DFT results

[r2SCAN+D3(BJ)-ATM] body-centered cubic elemental sodium, -2.25% biaxial strain in the (111) plane: density of states within about 0.2 eV of the Fermi level = 0.428 states/eV per atom, mean Fermi velocity = 11.33 10⁵ m/s, Drude plasma energy (mean over directions) = 6.287 eV, Drude plasma energy (in the basal plane) = 6.295 eV, Drude plasma energy (along c) = 6.271 eV, resistivity times mean free path, ρλ (mean over directions) = 13.70 10⁻¹⁶ Ω m² [lab value: unstrained Na (Im-3m): plasma energy = 5.7 eV (by fitting optical data); unstrained Na (bcc, Im-3m): plasma energy = 5.71 eV (optical)]
[SOGGA] CoAuAg2 [#160]: density of states within about 0.2 eV of the Fermi level = 0.806 states/eV per atom, mean Fermi velocity = 3.816 10⁵ m/s, spin polarisation near the Fermi level = -65.95 %, largest spin moment on one atom = 1.799 μB
[r²SCAN] WAl [#123], on the lattice of TiAl: density of states within about 0.2 eV of the Fermi level = 0.726 states/eV per atom, mean Fermi velocity = 6.151 10⁵ m/s
[GGA-PBEsol] HfV2C3 [#164]: density of states within about 0.2 eV of the Fermi level = 0.389 states/eV per atom, shear modulus (Hill average) = 209.3 GPa, Young's modulus (Hill average) = 507.1 GPa, elastic constant C11 = 552.0 GPa, elastic constant C12 = 159.0 GPa, elastic constant C13 = 164.7 GPa
[r²SCAN] SbGa3P4 [#156]: density of states within about 0.2 eV of the Fermi level = 0.277 states/eV per atom
[GGA-PBEsol] Ru2FePd5 [I4/mmm] (remark: not the ground state): density of states within about 0.2 eV of the Fermi level = 1.316 states/eV per atom, spin polarisation near the Fermi level = -5.10 %, shear modulus (Hill average) = 99.19 GPa, Young's modulus (Hill average) = 260.2 GPa, elastic constant C11 = 335.2 GPa, elastic constant C12 = 174.7 GPa
[GGA-PBEsol] PdInSn [#131]: density of states within about 0.2 eV of the Fermi level = 0.351 states/eV per atom, Drude plasma energy (mean over directions) = 6.315 eV, Drude plasma energy (in the basal plane) = 6.374 eV, Drude plasma energy (along c) = 6.195 eV, resistivity times mean free path, ρλ (mean over directions) = 12.72 10⁻¹⁶ Ω m², resistivity times mean free path, ρλ (in the basal plane) = 12.41 10⁻¹⁶ Ω m²
[WC] Al4NP2Bi [#25]: density of states within about 0.2 eV of the Fermi level = 0.268 states/eV per atom
[r2SCAN+SOC] WTaC2 [#25]: density of states within about 0.2 eV of the Fermi level = 0.591 states/eV per atom, mean Fermi velocity = 3.656 10⁵ m/s
[r2SCAN+SOC] omega-zirconium [#191]: density of states within about 0.2 eV of the Fermi level = 0.912 states/eV per atom
[r2SCAN+rVV10] RhNi3 [#139], on the lattice of CoNi3: density of states within about 0.2 eV of the Fermi level = 0.966 states/eV per atom, mean Fermi velocity = 3.210 10⁵ m/s, spin polarisation near the Fermi level = -59.81 %, largest spin moment on one atom = 0.811 μB
[r²SCAN] LaRhSiN [#129]: density of states within about 0.2 eV of the Fermi level = 0.329 states/eV per atom
[v2-sregTM] SnGe4C [#119], +0.75% biaxial strain in the (001) plane (remark: doubtful: the average over energy may be far from the value at the Fermi level itself, and can even change the other way): density of states within about 0.2 eV of the Fermi level = 0.186 states/eV per atom
[HSE] TaMo2N [#12]: density of states within about 0.2 eV of the Fermi level = 0.384 states/eV per atom, mean Fermi velocity = 6.392 10⁵ m/s, shear modulus (Hill average) = 135.9 GPa, Young's modulus (Hill average) = 355.3 GPa, Poisson's ratio (Hill average) = 0.307, longitudinal speed of sound in a polycrystal = 6.364 km/s
[HSE] TaTiMo2Si4 [#6]: density of states within about 0.2 eV of the Fermi level = 0.335 states/eV per atom
[rMS-RPBEl] CaCu4P2 [#166]: density of states within about 0.2 eV of the Fermi level = 0.203 states/eV per atom
[r²SCAN] TiTaW4 [#65]: density of states within about 0.2 eV of the Fermi level = 0.664 states/eV per atom, Drude plasma energy (mean over directions) = 5.851 eV, resistivity times mean free path, ρλ (mean over directions) = 9.036 10⁻¹⁶ Ω m²
[r²SCAN] Ir2InCd [#123]: density of states within about 0.2 eV of the Fermi level = 0.267 states/eV per atom, mean Fermi velocity = 8.702 10⁵ m/s
[vdW-DF-cx] La2LiCuZn4 [#38]: density of states within about 0.2 eV of the Fermi level = 0.556 states/eV per atom
[GGA-PBEsol] Zr2Nb2CO3 [Cmmm]: density of states within about 0.2 eV of the Fermi level = 0.382 states/eV per atom
[r2SCAN+SOC] Sc4Ru [#87]: density of states within about 0.2 eV of the Fermi level = 1.014 states/eV per atom
[LDA+SOC] AgCuZnGeTe4 [#82]: density of states within about 0.2 eV of the Fermi level = 0.122 states/eV per atom
[HSE] LaAg3Si [#8], on the lattice of LaAg3Ga: density of states within about 0.2 eV of the Fermi level = 0.345 states/eV per atom
[r²SCAN] CdSn2As2 [#166]: density of states within about 0.2 eV of the Fermi level = 0.268 states/eV per atom